First-principles data

- Cd2MnHgTe4 (Pmm2), Bi substituting for Mn, 1 in 4: r2SCAN (remark: doubtful: the moment doesn't fit the electron count, so bands are partly filled on this k-mesh) computed maximum gap around the Fermi energy 0.810 eV, computed HOMO-LUMO gap 0.000 eV
- In2Al5As6Sb (No. 8), neutral Al-on-As antisite defect (site 1 of 6), supercell of 42 atoms: B1WC (remark: doubtful: the moment doesn't fit the electron count, so bands are partly filled on this k-mesh) computed maximum gap around the Fermi energy 0.332 eV, computed HOMO-LUMO gap 0.000 eV, total spin moment per cell 1.001 μB, highest spin moment of any atom 0.125 μB
- Ga2Al5P7 (Imm2), neutral Al vacancy (site 3 of 3), 28-atom cell: PBEsol (remark: doubtful: the moment doesn't fit the electron count, so bands are partly filled on this k-mesh) computed maximum gap around the Fermi energy 0.932 eV, computed HOMO-LUMO gap 0.000 eV
- monoclinic LaTaO4, Sc incorporated on the Ta sublattice, 1 of 4 replaced: HSE06 computed maximum gap around the Fermi energy 2.926 eV, computed HOMO-LUMO gap 1.935 eV, total spin moment per cell 2 μB, highest spin moment of any atom 0.795 μB
- Mg2SiO4 (No. 164), Bi incorporated on the Mg sublattice (site 2 of 2), 1 of 12 replaced: HSE06 computed maximum gap around the Fermi energy 3.405 eV, computed HOMO-LUMO gap 1.680 eV, total spin moment per cell 1 μB, highest spin moment of any atom 0.200 μB; vs observed: undoped Mg2SiO4 (forsterite, Pnma): optical gap = 7.5 eV (single crystal, onset of absorption, possibly excitonic, band gap may be higher, optical transmission)
- Mg2ScTaO6 (No. 146): DD-r2SCANH computed maximum gap around the Fermi energy 7.266 eV, computed HOMO-LUMO gap 7.266 eV
- Cu2ZnSnS4 (No. 121), Ru incorporated on the Zn sublattice, 1 of 5 replaced: HSE06 (remark: doubtful: a missing or small moment may come from starting with too little spin, or none) computed maximum gap around the Fermi energy 0.837 eV, computed HOMO-LUMO gap 0.000 eV
- triclinic CaSi2O5, vanadium incorporated on the Si sublattice (site 5 of 5), 1 of 8 replaced: DD-RSH-CAM computed maximum gap around the Fermi energy 6.827 eV, computed HOMO-LUMO gap 6.827 eV, total spin moment per cell 1 μB, highest spin moment of any atom 0.986 μB
- LaAsS (No. 62): r2SCANh (remark: doubtful: the k-points may have missed a band edge, or a crossing of bands) computed maximum gap around the Fermi energy 0.251 eV, computed HOMO-LUMO gap 0.251 eV
- Cu4In3GaO8 (P2/m), Cl substituting for O (site 3 of 4), 1 in 16: MS0 computed maximum gap around the Fermi energy 0.233 eV, computed HOMO-LUMO gap 0.000 eV
- NaSc2BiO6 (No. 146), neutral Na-on-Bi antisite defect, supercell of 40 atoms: HSE06 (remark: doubtful) computed maximum gap around the Fermi energy 1.278 eV
- In2Ga3AlAs6 (No. 115), Hg incorporated on the Ga sublattice (site 2 of 2), 1 of 6 replaced: HSE06 computed maximum gap around the Fermi energy 0.619 eV, computed HOMO-LUMO gap 0.000 eV
- BeZnTe2 (No. 115), neutral Ar interstitial, supercell of 32 atoms: r2SCAN computed maximum gap around the Fermi energy 1.873 eV, computed HOMO-LUMO gap 1.873 eV
- Rb2CdZn2S4 (No. 12), neutral Cd-on-Zn antisite defect, supercell of 36 atoms: DD-r2SCANH computed maximum gap around the Fermi energy 3.760 eV, computed HOMO-LUMO gap 3.760 eV
- Ga6As5Sb (No. 156): HISS computed maximum gap around the Fermi energy 0.778 eV, computed HOMO-LUMO gap 0.778 eV
- MgZnSSe (No. 186): MS1 computed maximum gap around the Fermi energy 2.517 eV, computed HOMO-LUMO gap 2.517 eV
- YSc2In3N6 (Pmm2): DD-RSH-CAM computed maximum gap around the Fermi energy 2.364 eV, computed HOMO-LUMO gap 2.364 eV
- Al2BAs3 (No. 119), Ga incorporated on the B sublattice, 1 of 5 replaced: revTPSS computed maximum gap around the Fermi energy 1.092 eV, computed HOMO-LUMO gap 1.092 eV
- t-ZrO2, Re incorporated on the Zr sublattice, 1 of 16 replaced: LDA computed maximum gap around the Fermi energy 2.496 eV, computed HOMO-LUMO gap 0.000 eV; vs observed: undoped ZrO2 (tetragonal, P42/nmc): band gap = 5.8 eV
- scrutinyite (PbO2), Fe incorporated on the Pb sublattice, 25% Fe-doped: HSE06 (remark: doubtful) computed maximum gap around the Fermi energy 0.768 eV; vs observed: undoped PbO2 (β, P42/mnm): optical gap = 1.7 eV
- thortveitite-type In2Ge2O7 (C2/m): B3LYP computed maximum gap around the Fermi energy 3.891 eV, computed HOMO-LUMO gap 3.891 eV; vs observed: band gap = 4.43 eV
- CuMoO4-III (No. 2), Mg incorporated on the Cu sublattice, 1 of 4 replaced: HSE06 (remark: not the ground state) computed maximum gap around the Fermi energy 2.845 eV, computed HOMO-LUMO gap 2.845 eV, total spin moment per cell 3 μB, highest spin moment of any atom 0.778 μB
- CaPdBN (No. 129), C incorporated on the N sublattice, 1 of 8 replaced: HSE06 computed maximum gap around the Fermi energy 0.290 eV, computed HOMO-LUMO gap 0.000 eV
- MgInAlO4 (No. 8), Si incorporated on the Al sublattice (4-fold site), 1 of 4 replaced: MVS computed maximum gap around the Fermi energy 2.076 eV, computed HOMO-LUMO gap 0.000 eV
- K2Mg2Si2O7 (P-31m), neutral Mg vacancy, 39-atom cell: r2SCAN computed maximum gap around the Fermi energy 5.707 eV, computed HOMO-LUMO gap 0.000 eV
- kesterite Cu2ZnGeS4 (No. 82), Be incorporated on the Zn sublattice, 1 of 4 replaced: HSE06 computed maximum gap around the Fermi energy 2.060 eV, computed HOMO-LUMO gap 2.060 eV; vs observed: undoped Cu2ZnGeS4 (I-4): band gap = 2.25 eV (single crystal, spectroscopic ellipsometry at room temperature)
- CsHF (C2/m), neutral F vacancy, 24-atom cell: r2SCAN computed maximum gap around the Fermi energy 4.855 eV, computed HOMO-LUMO gap 0.604 eV
- RbO4Br (No. 62), neutral H interstitial, supercell of 48 atoms: vdW-DF-C09 (remark: doubtful) computed maximum gap around the Fermi energy 2.277 eV
- Ba3MgTaNbO9 (No. 156): r2SCAN computed maximum gap around the Fermi energy 3.528 eV, computed HOMO-LUMO gap 3.528 eV
- orthorhombic AgAlO2, Nb incorporated on the Al sublattice, 1 of 8 replaced: HSEsol computed maximum gap around the Fermi energy 1.487 eV, computed HOMO-LUMO gap 1.487 eV; vs observed: undoped AgAlO2 (orthorhombic β, Pna21): band gap = 2.95 eV
- Cd2Zn4S3Se3 (No. 6), neutral Zn vacancy (site 2 of 4), supercell of 24 atoms: HSE06 (remark: doubtful: the run may have ended in a false, metastable or unconverged electronic or spin state) computed maximum gap around the Fermi energy 2.206 eV, computed HOMO-LUMO gap 0.000 eV
- Ba6SSe5 (No. 12): PBEsol computed maximum gap around the Fermi energy 1.855 eV, computed HOMO-LUMO gap 1.855 eV